DFT results

| Formula | Space group | System | Method | Remark | Result | measured |
|---|---|---|---|---|---|---|
| ilmenite SnZnO3 | - | cobalt atom occupying a zinc lattice site (CoZn), dopant: Co, 7.14% | hybrid DFT (HSE06) | - | theoretical largest Eg near the Fermi energy 2.562 eV; theoretical HOMO-LUMO gap 2.562 eV; total spin moment ms of the cell 3 μ_B; maximum site-projected spin moment 2.696 μ_B | undoped SnZnO3 (R-3): band gap 3.7 eV (powder, optical absorption) |
| Ga5CdIn2Se6S2 | No. 8 | distant dopant pair | optB86b-vdW | - | theoretical largest Eg near the Fermi energy 0.305 eV; theoretical HOMO-LUMO gap 0.000 eV | - |
| 2H-SnS2 | P-3m1 | Se substituting for Sn, 1 in 9 | rVV10 | - | theoretical largest Eg near the Fermi energy 1.091 eV; theoretical HOMO-LUMO gap 1.091 eV | undoped SnS2 (2H, P-3m1): band gap 2.2 eV (indirect) |
| ordered AgBr0.75I0.25 | No. 121 | neutral missing bromine atom (VBr) (site 2 of 2), cell size N_atoms = 32 | r2SCANh | - | theoretical largest Eg near the Fermi energy 2.144 eV; theoretical HOMO-LUMO gap 0.455 eV; maximum site-projected spin moment 0.074 μ_B | undoped AgBr0.75I0.25 (alloy, Fm-3m): band gap 2.45 eV (4.2 K, analysis of the indirect optical absorption edge) |
| AlGa2InSb4 | No. 82 | - | DFT (PBEsol) | - | theoretical largest Eg near the Fermi energy 0.253 eV; theoretical HOMO-LUMO gap 0.253 eV | - |
| Bi2CdMgLi2 | No. 115 | beryllium atom occupying a magnesium lattice site (BeMg), 1-in-4 replacement | HISS | - | theoretical largest Eg near the Fermi energy 0.586 eV; theoretical HOMO-LUMO gap 0.586 eV | - |
| ZnBi2MnO6 | R3 | - | GW (G₀W₀@r2SCAN) | - | theoretical largest Eg near the Fermi energy 2.443 eV; theoretical HOMO-LUMO gap 2.443 eV | - |
| Zn2Cd5S4Se3 | No. 160 | neutral missing selenium atom (VSe) (site 1 of 3), cell size N_atoms = 42 | DFT (r2SCAN) | - | theoretical largest Eg near the Fermi energy 0.963 eV; theoretical HOMO-LUMO gap 0.963 eV | - |
| TaLi2O3 | No. 70 | cadmium atom occupying a lithium lattice site (CdLi) (site 1 of 2), dopant: Cd, 6.25% | hybrid DFT (HSE06) | - | theoretical largest Eg near the Fermi energy 1.337 eV | - |
| Ba2CrO3F | P4/nmm | - | hybrid DFT (HSE06) | - | theoretical largest Eg near the Fermi energy 3.489 eV; theoretical HOMO-LUMO gap 3.489 eV; maximum site-projected spin moment 2.505 μ_B | - |
| Pb5SnTe6 | P2/m | - | r2SCAN-L | - | theoretical largest Eg near the Fermi energy 0.805 eV; theoretical HOMO-LUMO gap 0.805 eV | - |
| Rb2TeN2 | C2/c | neutral Rb vacancy, 30-atom cell | DFT (r2SCAN) | - | theoretical largest Eg near the Fermi energy 1.863 eV; theoretical HOMO-LUMO gap 0.000 eV | - |
| CdCsAs3O6 | No. 146 | fluorine atom occupying an oxygen lattice site (FO) (next to 1 As), dopant: F, 16.7% | rev-vdW-DF2 | - | theoretical largest Eg near the Fermi energy 1.257 eV; theoretical HOMO-LUMO gap 0.000 eV | - |
| SnGe2As4 | No. 111 | gallium atom occupying a germanium lattice site (GaGe), 1-in-8 replacement | hybrid DFT (HSE06) | - | theoretical largest Eg near the Fermi energy 0.474 eV; theoretical HOMO-LUMO gap 0.000 eV | - |
| K2PbZrTe4 | P2/m | Lu substituting for Zr, 1 in 4 | hybrid DFT (HSE06) | - | theoretical largest Eg near the Fermi energy 1.007 eV; theoretical HOMO-LUMO gap 0.000 eV | - |
| AlGa3P2Sb2 | No. 25 | neutral gallium-on-aluminum antisite defect (GaAl), cell size N_atoms = 32 | hybrid DFT (HSE06) | - | theoretical largest Eg near the Fermi energy 0.920 eV; theoretical HOMO-LUMO gap 0.920 eV | - |
| MgCdZn2S4 | I-42m | Cu substituting for Zn, 1 in 8 | hybrid DFT (HSE06) | - | theoretical largest Eg near the Fermi energy 2.487 eV; theoretical HOMO-LUMO gap 0.000 eV; total spin moment ms of the cell 1 μ_B; maximum site-projected spin moment 0.356 μ_B | - |
| Cu2CoSnSe4 | I-42m | - | DFT (r2SCAN) | - | theoretical largest Eg near the Fermi energy 0.203 eV; theoretical HOMO-LUMO gap 0.203 eV | - |
| Mg4KSb3 | No. 123 | - | r2SCAN0 | - | theoretical largest Eg near the Fermi energy 1.966 eV; theoretical HOMO-LUMO gap 1.966 eV | - |
| wurtzite GaP | - | boron atom occupying a gallium lattice site (BGa), 1-in-18 replacement | HSEsol | - | theoretical largest Eg near the Fermi energy 2.010 eV; theoretical HOMO-LUMO gap 2.010 eV | GaP (wurtzite, P63mc): band gap 2.13 eV (nanostructure, 4 K) |
| In8Te2Se3S3 | Pm | - | r2SCAN+D3(BJ) | - | theoretical largest Eg near the Fermi energy 0.946 eV; theoretical HOMO-LUMO gap 0.946 eV | - |
| α-PbO2-type SnO2 | Pbcn | - | WC | - | theoretical largest Eg near the Fermi energy 0.722 eV; theoretical HOMO-LUMO gap 0.722 eV | SnO2 (Pbcn): band gap 3.74 eV (film, optical transmission) |
| AlIn2ScN4 | No. 166 | - | hybrid DFT (HSE06) | - | theoretical largest Eg near the Fermi energy 2.936 eV; theoretical HOMO-LUMO gap 2.936 eV | - |
| Cs2TeI6 | Fm-3m | neutral I vacancy, 36-atom cell | vdW-DF | doubtful | theoretical largest Eg near the Fermi energy 0.567 eV | undoped Cs2TeI6 (Fm-3m): optical gap 1.59 eV (UV-vis reflectance) |
| Zn4HgMgS6 | No. 156 | neutral missing sulfur atom (VS) (site 2 of 6), cell size N_atoms = 36 | hybrid DFT (HSE06) | - | theoretical largest Eg near the Fermi energy 1.926 eV; theoretical HOMO-LUMO gap 1.926 eV | - |
| Tl2Y2SSe3 | No. 156 | - | DD-r2SCANH | - | theoretical largest Eg near the Fermi energy 2.123 eV; theoretical HOMO-LUMO gap 2.123 eV | - |
| Al2Zn3Te6 | No. 146 | neutral zinc self-interstitial (Zn_i), cell size N_atoms = 33 | DFT (r2SCAN) | - | theoretical largest Eg near the Fermi energy 1.170 eV; theoretical HOMO-LUMO gap 1.170 eV | - |
| Bi2Sb2S3Se3 | - | phosphorus atom occupying an antimony lattice site (PSb) (6-fold site) in a sheet, 1-in-12 replacement | hybrid DFT (HSE06) | - | theoretical largest Eg near the Fermi energy 1.562 eV; theoretical HOMO-LUMO gap 1.562 eV | - |
| Ge7S2Se4Te | R3m | - | hybrid DFT (HSE06) | - | theoretical largest Eg near the Fermi energy 0.393 eV; theoretical HOMO-LUMO gap 0.393 eV | - |
| InSeS | P21/c | Cd substituting for In, 1 in 8 | hybrid DFT (HSE06) | - | theoretical largest Eg near the Fermi energy 1.993 eV; theoretical HOMO-LUMO gap 0.000 eV | - |
| double perovskite IrLa2NaO6 | - | - | hybrid DFT (HSE06) | - | theoretical largest Eg near the Fermi energy 2.368 eV; maximum site-projected spin moment 1.045 μ_B | - |
| Ag2SrS2 | No. 141 | - | HLE16 | - | theoretical largest Eg near the Fermi energy 2.992 eV; theoretical HOMO-LUMO gap 2.992 eV | - |